{"compound": "C14 YOs2", "space_group": "P63/mmc", "method": "DFT-PBE", "formation energy [eV/atom]": -0.30, "experiment": "formation enthalpy -74.4 kJ/mol, or -0.257 eV/atom (powder, direct synthesis calorimetry at 1473 K)"}
{"compound": "GdScO3", "space_group": "Pnma", "method": "vdW-DF2", "volume [Å³/atom]": 13.3, "experiment": "volume 12.47 Å³/atom (diffraction)"}
{"compound": "SmBiW2O9", "space_group": "Pnma", "system": "r2SCAN-optimized structure", "method": "DD-r2SCANH", "remark": "4f levels left out", "calculated band gap [eV]": 5.23}
{"compound": "BaEr2ZnO5", "space_group": "Pnma", "method": "HSE06+D3", "remark": "4f levels left out", "calculated band gap [eV]": 4.75}
{"compound": "Heusler Ru2VSi", "method": "r2SCAN0", "volume [Å³/atom]": 12.6}
{"compound": "GdAlO3 perovskite", "space_group": "Pnma", "method": "B3LYP", "isotropic shear modulus [GPa]": 115, "isotropic Young's modulus [GPa]": 288, "isotropic Poisson's ratio": 0.251, "elastic constant C11 [GPa]": 286, "elastic constant C12 [GPa]": 127, "elastic constant C13 [GPa]": 111, "experiment": "shear modulus 120 GPa (perovskite, isotropic aggregate value)"}
{"compound": "RuO2", "space_group": "Pa-3", "method": "vdW-DF2", "bulk modulus [GPa]": 239, "experiment": "bulk modulus 399 GPa (cubic Pa-3)"}
{"compound": "ilmenite-type MnTiO3", "system": "DFT+U geometry obtained with the r2SCAN functional", "method": "TASK", "calculated band gap [eV]": 2.57}
{"compound": "CuAs2O4", "space_group": "P42/mbc", "method": "BEEF-vdW, Reuss's bound, as under hydrostatic pressure", "bulk modulus [GPa]": 11}
{"compound": "CeRhAs", "space_group": "Pnma", "method": "BLYP", "elastic constant C33 [GPa]": 175, "elastic constant C44 [GPa]": 21.5, "elastic constant C66 [GPa]": 24.1}
{"compound": "CeB6", "space_group": "Pm-3m", "method": "revPBE", "bulk modulus [GPa]": 163, "experiment": "bulk modulus 166 GPa (CaB6 type)"}
{"compound": "Ba4Ru3O10", "space_group": "Cmce", "method": "HSEsol", "volume [Å³/atom]": 14.2}
{"compound": "xenotime TmPO4", "method": "LAK", "formation energy [eV/atom]": -3.33, "experiment": "formation enthalpy -1965 kJ/mol (powder, 298.15 K, oxide-melt solution calorimetry)"}
{"compound": "Lu5Ge3", "space_group": "P63/mcm", "method": "AM05", "volume [Å³/atom]": 22.3}
{"compound": "ceria (CeO2)", "space_group": "Fm-3m", "method": "RPBE", "lattice constant a [Å]": 5.506, "experiment": "a = 5.411 Å (fluorite, powder, after six TPR/OSC redox cycles, XRD)"}
{"compound": "TlCuSe2", "space_group": "I-42d", "method": "PBE+D3", "volume [Å³/atom]": 25.6, "experiment": "volume 24.81 Å³/atom (diffraction)"}